Calculated properties

Crystal & Space group & Case & Theory & Remark & Result & experiment \\
\hline
Ta2Nb2VN5 & P3m1 & - & LDA & - & mean density of states in a window of roughly ±0.2 eV centred on EF 0.117 states/eV per atom & - \\
Al2NP & Pmn2_1, orthorhombic & +3% equibiaxial strain in (001) & r²SCAN & - & calculated smallest valence-to-conduction band gap at the same k-point 0.621 eV & - \\
Li2AcBSe4 & I-42m, tetragonal & - & r2SCAN+D3(BJ)-ATM & - & direction-averaged optical dielectric constant 5.994; directionally averaged long-wavelength refractive index 2.448 & - \\
Au2HPS4 & P1, triclinic & lattice fixed to that of Ag2HPS4 & PBEsol & doubtful & static εr 12 & - \\
AgTlSe & Pnma, orthorhombic & -2.4% equibiaxial strain in (010) & r²SCAN & - & lowest zone-centre optic mode frequency (negative when imaginary) 22.07 cm^-1 & - \\
BaTaBiO6 & P312, trigonal & - & r2SCAN0+SOC & - & calculated band-gap energy 4.2 eV & - \\
La6Zn4AlGa & I4/mmm & - & HISS & - & calculated band-gap energy 0.0 eV & - \\
Ga5NAs4 & I-4 & - & r²SCAN & - & E_f -0.4 eV/atom & - \\
BaSrB2O5 & P1, triclinic & - & r²SCAN & - & CBM effective mass 0.53 m_e & - \\
SnSi4Ge2C & Pm, monoclinic & +1% equibiaxial strain in (001) & r²SCAN & - & lowest zone-centre optic mode frequency (negative when imaginary) 63.23 cm^-1 & - \\
MgSc3O & Pm-3m & - & optB88-vdW & - & mean density of states in a window of roughly ±0.2 eV centred on EF 0.551 states/eV per atom; Hill shear modulus 59.53 GPa; Hill-averaged Young's modulus 145.4 GPa; C11 149.6 GPa; C12 55.57 GPa; C44 69.70 GPa & - \\
SiBiSe3 & R-3, rhombohedral & - & PET-OMat-S+D3(BJ) (machine-learned potential) & - & E_f -0.4 eV/atom & - \\
Sn4SSe2Te & R3m, rhombohedral & - & SOGGA11 & - & average volume per atom 26 A^3/atom & - \\
LuScInF7 & Amm2, orthorhombic & - & r²SCAN & - & lowest zone-centre optic mode frequency (negative when imaginary) -59.02 cm^-1; direction-averaged optical dielectric constant 2.714; directionally averaged long-wavelength refractive index 1.647 & - \\
Ti6Al3C2N & Cm, monoclinic & - & r2SCAN+D3(BJ) & - & average volume per atom 13 A^3/atom & - \\
RbLiZnS2 & C2/c, monoclinic & +4.5% equibiaxial strain in (100) & HISS & - & calculated band-gap energy 4.0 eV & - \\
TiMnPt2 & I4/mmm, tetragonal & - & HSE12s & - & magnetization M 1.2 μB per atom & - \\
Ti2Rh2AsP & P-4m2 & - & SevenNet-0 (machine-learned potential) & - & C44 16.03 GPa; νH 0.443; polycrystalline longitudinal elastic wave velocity vl 5.038 km s⁻¹; S-wave velocity of the polycrystalline material 1.618 km s⁻¹; Debye temperature from elastic wave velocities 215.2 K & - \\
Au5Ag & P-6m2, hexagonal & - & mBEEF & - & mean density of states in a window of roughly ±0.2 eV centred on EF 0.283 states/eV per atom & - \\
CuPt-ordered InAlP2 & - & at 2 gigapascals & r2SCAN+rVV10 & - & calculated smallest valence-to-conduction band gap at the same k-point 2.269 eV & Al0.5In0.5P (alloy, F-43m): smallest direct gap 2.61 eV (film, 6e+17 carriers per cm³, p-type cladding layer in laser structure, photoreflectance) \\
AgNiSb2 & P-3m1 & - & SevenNet-0 (machine-learned potential) & - & Hill shear modulus 19.27 GPa; Hill-averaged Young's modulus 53.74 GPa; C11 117.7 GPa; C12 76.56 GPa; C13 67.15 GPa; C33 109.3 GPa & - \\
C40 NbSi2 & P6_222, hexagonal & - & optB88-vdW & - & E_f -0.4 eV/atom & formation enthalpy -32.1 kcal/mol (298 K) \\
Ti3V3Mo2WCo3 & Imm2 & - & vdW-DF2 & - & mean density of states in a window of roughly ±0.4 eV centred on EF 0.941 states/eV per atom & - \\
scheelite ScVO4 & - & - & vdW-DF2 & - & calculated band-gap energy 2.2 eV & ScVO4 (I41/amd): optical gap 3.49 eV (77 K, lowest band of the luminescence excitation spectrum) \\
BiNbO4 & I4_1/a, tetragonal & - & PBEsol & - & E_f -2.2 eV/atom & - \\
GaPSSe3 & P1, triclinic & - & SCAN & - & calculated band-gap energy 2.0 eV & - \\
δ′-NbN & - & uniaxially strained by +1.5% along [1-100], zero transverse strain & PBEsol & - & lowest zone-centre optic mode frequency (negative when imaginary) 166.4 cm^-1 & - \\
Zn2InNO2 & Cmc2_1, orthorhombic & - & PBEsol & - & E_f -1.0 eV/atom & - \\
SiTe & Cmc2_1, orthorhombic & - & PET-OMAD-S+D3(BJ) (machine-learned potential) & doubtful: it relaxed to a cell whose proportions differ from the given one's by over 8%; without LO-TO splitting & highest-frequency Γ mode without LO–TO splitting 522 cm^-1 & - \\
SrPb3O4 & I4mm, tetragonal & - & HSE06 & - & CBM effective mass 0.41 m_e & - \\
Sr2MgPbTe4 & P2/m, monoclinic & - & PBEsol & - & calculated smallest valence-to-conduction band gap at the same k-point 1.879 eV & - \\
YSc2Al3N6 & P3m1, trigonal & - & LDA & - & average volume per atom 10 A^3/atom & - \\